Computed values

We ran DFT-PBEsol on TaSb2 (C2/m) and found that its mass per unit volume is 10.61 g/cm^3, its mean NN distance is 2.840 angstrom, its lattice constant a is 10.23 angstrom, its unit cell dimension b is 3.635 angstrom, its unit-cell parameter c is 8.285 angstrom and its interaxial angle β in the conventional cell is 120.4 °. Experimentally, it has a = 10.225, b = 3.646, c = 8.295 Å (monoclinic, powder XRD, on the paper's own axes). When half-Heusler CoZrSb is calculated with DFT-PBEsol, the mass per unit volume is 8.263 g/cm^3, the mean NN distance is 2.608 angstrom, the lattice constant a is 6.024 angstrom and the Zr-site bond length averaged over the 4 nearest neighbours is 2.608 angstrom. Measurements on CoZrSb (F-43m) find a = 6.068 Å (MgAgAs type (half-Heusler)). When D03 Cu3Sb is calculated with DFT-PBEsol, the mass per unit volume is 9.018 g/cm^3, the mean NN distance is 2.653 angstrom, the lattice constant a is 6.128 angstrom and the Cu-site bond length averaged over the 8 nearest neighbours is 2.653 angstrom. In experiments on it, a = 6 Å (D0_3, high-temperature phase, above 400 C). When ordered ZnS0.5Te0.5 (P-4m2) is calculated with DFT-PBEsol, the mass per unit volume is 5.166 g/cm^3, the mean NN distance is 2.426 angstrom, the lattice constant a is 4.051 angstrom, the unit-cell parameter c is 5.688 angstrom and the Zn-site bond length averaged over the 4 nearest neighbours is 2.480 angstrom. When WTi3 (P4/mmm) is calculated with DFT-PBEsol, the mass per unit volume is 8.396 g/cm^3, the mean NN distance is 2.724 angstrom, the lattice constant a is 3.162 angstrom, the unit-cell parameter c is 6.479 angstrom and the Ti-site bond length averaged over the 8 nearest neighbours is 2.789 angstrom. When Na (P6_3/mmc) is calculated with DFT-PBEsol, the mass per unit volume is 1.075 g/cm^3. In experiments on it, the density is 1.0095 g/cm³ (hcp, 5 K). When Zr2CP (P-3m1) is calculated with DFT-PBEsol, the mass per unit volume is 6.126 g/cm^3, the mean NN distance is 2.419 angstrom, the lattice constant a is 3.413 angstrom, the unit-cell parameter c is 6.056 angstrom and the P-site bond length averaged over the 6 nearest neighbours is 2.639 angstrom. We ran DFT-PBEsol on Heusler ZrCu2Al (Fm-3m) and found that its mass per unit volume is 6.918 g/cm^3, its mean NN distance is 2.674 angstrom, its lattice constant a is 6.176 angstrom and its Cu-site bond length averaged over the 8 nearest neighbours is 2.674 angstrom. In the lab, it shows a = 6.216 Å. We ran DFT-PBEsol on Au (I4/mmm) and found that its mass per unit volume is 19.24 g/cm^3 and its Au-site bond length averaged over the 12 nearest neighbours is 2.886 angstrom. In experiments on Au (Fm-3m), the density is 19.32 g/cm³ (cast). We ran DFT-PBEsol on Cu2SrSe2 (I4/mmm) and found that its mass per unit volume is 6.361 g/cm^3, its mean NN distance is 2.630 angstrom, its lattice constant a is 3.879 angstrom, its unit-cell parameter c is 12.93 angstrom and its Sr-site bond length averaged over the 8 nearest neighbours is 3.218 angstrom. When rocksalt SrS (Fm-3m) (+1.2% (001) biaxial strain) is calculated with DFT-PBEsol, the mass per unit volume is 3.664 g/cm^3, the mean NN distance is 2.973 angstrom, the shortest bond length from S to its first coordination sphere is 2.973 angstrom, the longest S–neighbour distance in the first coordination sphere is 3.020 angstrom and the ε⊥ (normal to the (001) plane) is -0.359 %. Experimentally, unstrained SrS (NaCl type, Fm-3m) has a density of 3.7 g/cm³. We ran DFT (r2SCAN) on SrCP2 (R-3m) and found that its mass per unit volume is 2.175 g/cm^3, its mean NN distance is 2.007 angstrom, its lattice constant a is 4.889 angstrom, its unit-cell parameter c is 17.87 angstrom and its mean first-shell distance ⟨R⟩ for the P site is 1.634 angstrom. When NiAs-type NiSb is calculated with DFT-PBEsol, the mass per unit volume is 8.903 g/cm^3, the mean NN distance is 2.562 angstrom, the lattice constant a is 3.917 angstrom, the unit-cell parameter c is 5.065 angstrom and the Sb-site bond length averaged over the 6 nearest neighbours is 2.592 angstrom. In experiments on it, the density is 8.23 g/cm³ (breithauptite, specific gravity) and a = 3.94, c = 5.14 Å (NiAs type). When rocksalt ScSe is calculated with DFT-PBEsol, the mass per unit volume is 5.222 g/cm^3, the mean NN distance is 2.701 angstrom, the lattice constant a is 5.402 angstrom and the Sc-site bond length averaged over the 6 nearest neighbours is 2.701 angstrom. When it is measured, a = 5.398 Å (NaCl type, 298 K). We ran DFT-PBEsol on BeO (F-43m) and found that its mass per unit volume is 3.044 g/cm^3, its mean NN distance is 1.642 angstrom, its lattice constant a is 3.793 angstrom and its minimum distance from Be to any other atom is 1.642 angstrom. In experiments on BeO (P63mc), the density is 3.03 g/cm³ (293 K). We ran DFT-PBEsol on SnNaN (P6_3mc) and found that its mass per unit volume is 4.975 g/cm^3, its mean NN distance is 2.295 angstrom, its lattice constant a is 3.321 angstrom, its unit-cell parameter c is 10.88 angstrom and its N-site bond length averaged over the 3 nearest neighbours is 2.199 angstrom. Experimentally, it has a = 3.331, c = 10.892 Å (220 K, diffraction). We ran DFT-PBEsol on Mg2SiS4 (Fd-3m) and found that its mass per unit volume is 2.621 g/cm^3, its mean NN distance is 2.271 angstrom, its lattice constant a is 10.13 angstrom and its mean first-shell distance ⟨R⟩ for the S site is 2.160 angstrom. We ran DFT (r2SCAN) on Ru2TiTa (P4/mmm) and found that its mass per unit volume is 11.91 g/cm^3, its mean NN distance is 2.678 angstrom, its lattice constant a is 3.089 angstrom, its unit-cell parameter c is 6.298 angstrom and its Ti-site bond length averaged over the 12 nearest neighbours is 2.804 angstrom. We ran DFT-PBEsol on rocksalt BaTe (Fm-3m) (ε_[110] = +1.5%, uniaxial) and found that its mass per unit volume is 5.216 g/cm^3, its mean NN distance is 3.472 angstrom, its shortest bond length from Ba to its first coordination sphere is 3.472 angstrom, its longest Ba–neighbour distance in the first coordination sphere is 3.486 angstrom and its average Poisson strain is -0.476 %. As measured, unstrained BaTe (Fm-3m) has a density of 5.13 g/cm³ (298 K). When W3Ta (Pm-3m) is calculated with DFT-PBEsol, the mass per unit volume is 18.42 g/cm^3, the mean NN distance is 2.858 angstrom, the lattice constant a is 4.042 angstrom and the W-site bond length averaged over the 12 nearest neighbours is 2.858 angstrom. When AgLi (P4/nmm) (2/2 SL) is calculated with DFT-PBEsol, the mass per unit volume is 5.936 g/cm^3, the mean NN distance is 2.689 angstrom, the lattice constant a is 3.294 angstrom, the unit-cell parameter c is 5.918 angstrom, the average distance from Li to its 12 nearest neighbors is 2.889 angstrom and the average distance from Ag to its 12 nearest neighbors is 2.878 angstrom. In the lab, AgLi (CsCl type, Pm-3m) shows a density of 5.99 g/cm³. When GaTi (Pm-3m) is calculated with DFT-PBEsol, the mass per unit volume is 6.372 g/cm^3, the mean NN distance is 2.710 angstrom, the lattice constant a is 3.129 angstrom and the Ga-site bond length averaged over the 8 nearest neighbours is 2.710 angstrom. When MgCdSe2 (P3m1) is calculated with DFT-PBEsol, the mass per unit volume is 4.497 g/cm^3, the mean NN distance is 2.592 angstrom, the lattice constant a is 4.265 angstrom, the unit-cell parameter c is 6.906 angstrom and the Cd-site bond length averaged over the 4 nearest neighbours is 2.631 angstrom. We ran DFT-PBEsol on AlScYN3 (P3m1) and found that its mass per unit volume is 4.996 g/cm^3, its mean NN distance is 2.210 angstrom, its lattice constant a is 3.180 angstrom, its unit-cell parameter c is 7.701 angstrom and its Al-site bond length averaged over the 6 nearest neighbours is 2.149 angstrom. When Al4SbAs3 (I-42m) is calculated with DFT-PBEsol, the mass per unit volume is 3.865 g/cm^3, the mean NN distance is 2.487 angstrom, the lattice constant a is 5.806 angstrom, the unit-cell parameter c is 11.59 angstrom and the Sb-site bond length averaged over the 4 nearest neighbours is 2.630 angstrom. When rocksalt RbBr is calculated with DFT-PBEsol, the mass per unit volume is 3.417 g/cm^3, the mean NN distance is 3.425 angstrom, the lattice constant a is 6.850 angstrom and the Br-site bond length averaged over the 6 nearest neighbours is 3.425 angstrom. In the lab, it shows a density of 3.35 g/cm³ (face-centred cubic) and a = 6.868 Å (NaCl structure, x-ray diffraction). When CsCl-type RuTi (+0.5% (001) biaxial strain) is calculated with DFT-PBEsol, the mass per unit volume is 8.691 g/cm^3, the mean NN distance is 2.644 angstrom, the shortest bond length from Ti to its first coordination sphere is 2.644 angstrom, the longest Ti–neighbour distance in the first coordination sphere is 2.644 angstrom and the ε⊥ (normal to the (001) plane) is -0.302 %. When osbornite (TiN) is calculated with DFT-PBEsol, the mass per unit volume is 5.531 g/cm^3, the mean NN distance is 2.102 angstrom, the lattice constant a is 4.204 angstrom and the Ti-site bond length averaged over the 6 nearest neighbours is 2.102 angstrom. In experiments on it, the density is 5.4 g/cm³ (cubic, 293 K) and a = 4.242 Å (X-ray diffraction). We ran DFT-PBEsol on ordered Zn0.75Hg0.25Se (P-43m) and found that its mass per unit volume is 6.184 g/cm^3, its mean NN distance is 2.476 angstrom, its lattice constant a is 5.762 angstrom, its average distance from Zn to its 4 nearest neighbors is 2.455 angstrom and its average distance from Hg to its 4 nearest neighbors is 2.625 angstrom. When Na2Te (Fm-3m) (-2.4% (001) biaxial strain) is calculated with DFT-PBEsol, the mass per unit volume is 3.133 g/cm^3, the mean NN distance is 3.104 angstrom, the shortest bond length from Te to its first coordination sphere is 3.104 angstrom, the longest Te–neighbour distance in the first coordination sphere is 3.104 angstrom and the ε⊥ (normal to the (001) plane) is 1.921 %. Experiment gives unstrained Na2Te (Fm-3m) a density of 2.9 g/cm³. When WGeC2 (R3m) is calculated with DFT (r2SCAN), the mass per unit volume is 9.309 g/cm^3, the mean NN distance is 1.992 angstrom, the lattice constant a is 3.180 angstrom, the unit-cell parameter c is 17.14 angstrom and the Ge-site bond length averaged over the 4 nearest neighbours is 1.981 angstrom. We ran DFT-PBEsol on CdHgS2 (Cm) and found that its mass per unit volume is 6.221 g/cm^3, its mean NN distance is 2.532 angstrom, its lattice constant a is 15.29 angstrom, its unit cell dimension b is 4.151 angstrom, its unit-cell parameter c is 7.170 angstrom and its interaxial angle β in the conventional cell is 117.8 °.